| Compound | Space group | System | Functional | Result | experiment |
|---|---|---|---|---|---|
| Cd2SSe | Cm, no. 8 | - | r2SCAN | unit-cell edge length a 15.69 Å; lattice constant b 4.255 Å; lattice parameter c 10.12 Å; mass density 5.135 g/cm^3; ⟨dNN⟩ 2.584 Å; conventional-cell β 105.3 ° | - |
| FeCoPd | P3m1 | +1% uniaxial strain along [0001] | PBEsol | unit-cell edge length a 2.621 Å; lattice parameter c 6.235 Å; mass density 9.898 g/cm^3; ⟨dNN⟩ 2.495 Å; shortest bond length from Fe to its first coordination sphere 2.432 Å; longest Fe bond length in the first coordination shell 2.636 Å | - |
| TiO2 | P3221 | +0.8% uniaxial strain along [1-100] | r2SCAN | unit-cell edge length a 5.752 Å; lattice parameter c 6.261 Å; mass density 2.230 g/cm^3; ⟨dNN⟩ 1.812 Å; shortest bond length from Ti to its first coordination sphere 1.811 Å; longest Ti bond length in the first coordination shell 1.813 Å | unstrained TiO2 (tetragonal 4/mmm): density 4250 kg/m³ (single crystal) |
| 1T-iron(II) chloride | - | -1% biaxial strain parallel to (0001) | rev-vdW-DF2 | unit-cell edge length a 3.438 Å; lattice parameter c 5.860 Å; mass density 3.509 g/cm^3; ⟨dNN⟩ 2.442 Å; shortest bond length from Cl to its first coordination sphere 2.442 Å; longest Cl bond length in the first coordination shell 2.442 Å | unstrained FeCl2 (lawrencite, R-3m): density 3.212 g/cm³ (X-ray) |
| Ta3AlC2 MAX phase | - | -1% biaxial strain parallel to (0001) | PBE | unit-cell edge length a 3.070 Å; lattice parameter c 19.41 Å; mass density 12.45 g/cm^3; ⟨dNN⟩ 2.303 Å; shortest bond length from Ta to its first coordination sphere 2.185 Å; longest Ta bond length in the first coordination shell 2.213 Å | unstrained Ta3AlC2 (P63/mmc): a = 3.09, c = 19.16 Å, density 12.2 g/cm³ (theoretical density from lattice parameters) |
| Sc4Ni7Si2 | Pbam, no. 55 | - | PBE | unit-cell edge length a 6.281 Å; lattice constant b 15.31 Å; lattice parameter c 3.796 Å | - |
| ZnSnPAs | I2_12_12_1, no. 24 | - | PBE | unit-cell edge length a 5.800 Å; lattice constant b 5.830 Å; lattice parameter c 11.70 Å; mass density 4.868 g/cm^3; ⟨dNN⟩ 2.469 Å | - |
| BiVC2 | P6_3mc, no. 186 | - | r2SCAN+D3(BJ) | unit-cell edge length a 3.341 Å; lattice parameter c 14.14 Å; mass density 6.897 g/cm^3; ⟨dNN⟩ 2.015 Å | - |
| TiCo6Ge6 | P6/mmm, no. 191 | - | PBEsol | unit-cell edge length a 4.953 Å; lattice parameter c 7.627 Å; mass density 8.578 g/cm^3; ⟨dNN⟩ 2.416 Å | - |
| Sr2N | R-3m | +0.5% uniaxial strain along [0001] | PBEsol | unit-cell edge length a 3.797 Å; lattice parameter c 20.77 Å; mass density 3.635 g/cm^3; ⟨dNN⟩ 2.583 Å; shortest bond length from N to its first coordination sphere 2.583 Å; longest N bond length in the first coordination shell 2.583 Å | unstrained Sr2N (R-3m): a = 3.85 Å, density 3.547 g/cm³ (X-ray) |
| fluorite-type CoSi2 | Fm-3m | - | PBEsol | unit-cell edge length a 5.313 Å; mass density 5.098 g/cm^3; ⟨dNN⟩ 2.301 Å; shortest bond length from Co to its first coordination sphere 2.301 Å; longest Co bond length in the first coordination shell 2.301 Å | a = 5.367 Å (CaF2 type (C1), X-ray diffraction), density 4.94 g/cm³ (fluorite, pycnometry) |
| YSc2N3 | P-3m1, no. 164 | under uniaxial strain of +1% in the [0001] direction | PBE | unit-cell edge length a 3.285 Å; lattice parameter c 8.132 Å; mass density 4.827 g/cm^3; ⟨dNN⟩ 2.316 Å; shortest bond length from Y to its first coordination sphere 2.394 Å; longest Y bond length in the first coordination shell 2.394 Å | - |
| SnSi2O6 | C2, no. 5 | - | PBEsol | unit-cell edge length a 9.187 Å; lattice constant b 4.864 Å; lattice parameter c 5.683 Å; mass density 3.543 g/cm^3; ⟨dNN⟩ 1.669 Å; conventional-cell β 90.64 ° | - |
| ZrTiSe2S2 | P3m1 | +1% biaxial strain in the (0001) plane | PBE+D3(BJ) | unit-cell edge length a 3.591 Å; lattice parameter c 23.04 Å; mass density 4.662 g/cm^3; ⟨dNN⟩ 2.558 Å; shortest bond length from Zr to its first coordination sphere 2.547 Å; longest Zr bond length in the first coordination shell 2.661 Å | - |
| Hf2ZrSe4Te2 | P3m1, no. 156 | -1% biaxial strain parallel to (0001) | r2SCAN+D3(BJ) | unit-cell edge length a 3.777 Å; lattice parameter c 19.29 Å; mass density 7.100 g/cm^3; ⟨dNN⟩ 2.735 Å; shortest bond length from Te to its first coordination sphere 2.846 Å; longest Te bond length in the first coordination shell 2.848 Å | - |
| Bi4S3Te3 | Cm | +2.4% biaxial strain in the (100) plane | PBE+D3(BJ) | unit-cell edge length a 18.88 Å; lattice constant b 4.295 Å; lattice parameter c 7.422 Å; mass density 7.322 g/cm^3; ⟨dNN⟩ 2.938 Å; shortest bond length from Bi to its first coordination sphere 2.769 Å | - |